When Mg2Co in I4/mcm is calculated with r2SCAN, the V/N is 17.2 Å^3/atom.

When Ni₁₂Yb₂P₇ in P6̄ is calculated with r2SCAN, the V/N is 12.1 Å^3/atom. Experiment gives it a volume of 12.36 Å³/atom (diffraction).

We ran r2SCAN on Ba3MgRe2O9 in P-3m1 and found that its V/N is 13.2 Å^3/atom.

We ran r2SCAN on TcRb₂H₉ in P6̄2m and found that its V/N is 13.7 Å^3/atom.

When FeSr₃NaO₆ in R3̄c is calculated with r²SCAN+U, the V/N is 13.5 Å^3/atom.

When CrFeCa₂O₅ in Pnma is calculated with r²SCAN+U, the V/N is 12.2 Å^3/atom.

We ran r2SCAN on Na₂C₂ in Immm and found that its V/N is 17.6 Å^3/atom. Experiment gives it a volume of 18.05 Å³/atom (diffraction).

When PdCaGe in Imm2 is calculated with r2SCAN, the V/N is 19.9 Å^3/atom.

When PtTlLiO₄ in Imma is calculated with r2SCAN, the V/N is 13.5 Å^3/atom.

We ran r²SCAN+U on NiKAsO₄ in R3̄ and found that its V/N is 14.7 Å^3/atom.

We ran r²SCAN+rVV10 on C₂H₅Li₂NO₆S in Pna2₁ and found that its V/N is 8.9 Å^3/atom. When C2H5Li2NO6S (Pna21) is measured, the volume is 9.25 Å³/atom (293 K, diffraction).

We ran r²SCAN+U on K2MoCl2F4 in C2/m and found that its V/N is 25.4 Å^3/atom.

We ran r2SCAN on K₂NiFeC₆N₆ in Fm3̄m and found that its V/N is 16.4 Å^3/atom. In experiments on K2NiFeC6N6 (Fm-3m), the volume is 15.44 Å³/atom (diffraction).

When Ba(OH)I·4H₂O in P1̄ is calculated with r²SCAN+rVV10, the V/N is 11.9 Å^3/atom. Measurements on it find a volume of 12.17 Å³/atom (203 K, diffraction).

We ran r2SCAN on Zn3P6N12Cl in R3m and found that its V/N is 12.7 Å^3/atom.

We ran r2SCAN on AlPtMg₂Ba in P4/mmm and found that its V/N is 25.6 Å^3/atom.

When Bi₄FrF₁₃ in I4̄ is calculated with r2SCAN, the V/N is 16.1 Å^3/atom.

When GaZrAu₂ in Fm3̄m is calculated with r2SCAN, the V/N is 18.1 Å^3/atom.

We ran r²SCAN+rVV10 on Sn2BiTe in I41/amd and found that its V/N is 31.0 Å^3/atom.

We ran r2SCAN on TbScGe in I4/mmm and found that its V/N is 23.3 Å^3/atom.

We ran r2SCAN on MgZn2-type Re₂Er and found that its V/N is 18.2 Å^3/atom.

We ran r2SCAN on Al₁₆Os₇Zr₆ in Fm3̄m and found that its V/N is 16.1 Å^3/atom.

When Mg2ZrTi in P4mm is calculated with r2SCAN, the V/N is 21.3 Å^3/atom.

We ran r2SCAN on ZnNi(CN)4 in P42/mcm and found that its V/N is 17.8 Å^3/atom.